Calculated properties

Calculations on tetragonal Cu$_2$ZnGeSe$_4$ (CZGeSe) (No. 82) (lattice fixed to that of Cu$_2$ZnSnSe$_4$) with HSE06 yield a theoretical band gap of 0.86 eV. In experiments on unstrained Cu2ZnGeSe4 (I-4), the band gap is 1.38 eV (powder, diffuse reflectance).

Calculations on Mo4Rh3Pt (Cmm2) with optB86b-vdW yield a theoretical band gap of 0.00 eV.

With r2SCAN, we obtain for hexagonal BiSF (No. 186) a theoretical band gap of 1.96 eV.

With LDA, we obtain for cubic TiVW$_2$ (No. 216) a theoretical band gap of 0.00 eV.

With HSE06, we obtain for GaBN2 (P-4m2) a theoretical band gap of 4.41 eV.

With HSE06, we obtain for tetragonal CaAgCuSi$_2$ (No. 119) (under 1.5 GPa pressure) a theoretical band gap of 0.00 eV.

Calculations on orthorhombic Ca$_2$ZnO$_3$ (No. 71) with HSE06 yield a theoretical band gap of 2.72 eV.

Calculations on monoclinic Sc$_2$HfIr$_3$ (No. 10) with HSE06 yield a theoretical band gap of 0.00 eV.

With PBEsol, we obtain for rhombohedral KNbO3 (R3m) (+3% shear strain between [11-20] and [1-100]) a theoretical band gap of 2.02 eV.

Calculations on monoclinic BaC$_2$ (barium dicarbide) (No. 15) (lattice fixed to that of SrC$_2$) with LDA yield a theoretical band gap of 0.83 eV.

With HISS+SOC, we obtain for tetragonal AlLa$_2$Y (No. 99) a theoretical band gap of 0.00 eV.

Calculations on orthorhombic In$_3$Al$_2$As$_2$Bi$_3$ (No. 44) (lattice fixed to that of In$_3$Al$_2$As$_2$Sb$_3$) with r2SCAN+D3(BJ) yield a theoretical band gap of 0.00 eV.

Calculations on rhombohedral ordered Sr$_{1.5}$Ca$_{0.5}$NCl (No. 166) with HSE06 yield a theoretical band gap of 2.35 eV.

With HSE06, we obtain for rhombohedral AlBN$_2$ (No. 160) (under 3 GPa pressure) a theoretical band gap of 4.20 eV.

Calculations on tetragonal KCu$_2$VO$_4$ (No. 121) with AM05 yield a theoretical band gap of 0.59 eV.

With HSE06, we obtain for monoclinic SbNO (No. 9) ((001)-plane biaxial strain: +1%) a theoretical band gap of 2.73 eV.

With LDA, we obtain for cubic ZnO (zinc monoxide) (No. 216) a theoretical band gap of 0.70 eV. When it is measured, the band gap is 3.27 eV (zinc blende).

Calculations on monoclinic ordered BiSeI$_{0.5}$Br$_{0.5}$ (No. 6) (+1.6% [001] uniaxial strain) with HSE06+D3 yield a theoretical band gap of 1.87 eV.

Calculations on monoclinic ordered La$_2$Te$_{1.5}$Se$_{0.5}$S (No. 6) with HSE06+D3(BJ) yield a theoretical band gap of 1.50 eV.

With HSE06, we obtain for monoclinic Ti$_2$VCN$_2$ (No. 8) a theoretical band gap of 0.00 eV.

With HSE03+SOC, we obtain for trigonal CaScNi$_2$As$_2$ (No. 164) a theoretical band gap of 0.00 eV.

Calculations on WCu2Ag (P4/mmm) with LDA yield a theoretical band gap of 0.00 eV.

With TM, we obtain for B1 calcium monotelluride a theoretical band gap of 1.57 eV. As measured, it has an optical gap of 4.1 eV.

Calculations on trigonal CsAu$_3$S$_2$ (No. 164) with HSE06 yield a theoretical band gap of 3.10 eV.

With PBEsol+SOC, we obtain for TiCo2Pt (P4/mmm) (-2.25% biaxial strain in the (001) plane, other dimensions held) a theoretical band gap of 0.00 eV.

Calculations on monoclinic TlHgFCl$_2$ (No. 11) with HISS yield a theoretical band gap of 3.81 eV.

Calculations on tetragonal Al$_3$W$_2$V (No. 123) with PBEsol+DMFT yield a theoretical band gap of 0.00 eV.

With WC, we obtain for trigonal InB$_3$P$_2$Sb$_2$ (No. 156) a theoretical band gap of 0.00 eV.

With HLE17, we obtain for stannite copper cadmium tin selenide (No. 121) a theoretical band gap of 0.28 eV. Measurements on Cu2CdSnSe4 (I-42m) find a band gap of 0.94 eV (stannite, 300 K, direct, average or recommended value).

Calculations on trigonal TiPt$_3$S$_6$Se$_2$ (No. 156) with HSE06+D3(BJ) (remark: doubtful: the gap is so narrow that the bands may be crossed or inverted) yield a theoretical band gap of 0.07 eV.

With r2SCAN, we obtain for monoclinic Lu$_4$N$_2$S$_2$Se (No. 12) (lattice fixed to that of Y$_4$N$_2$S$_2$Se) a theoretical band gap of 1.99 eV.

Calculations on Zr2Sb (I4/mmm) with HSE06 yield a theoretical band gap of 0.00 eV.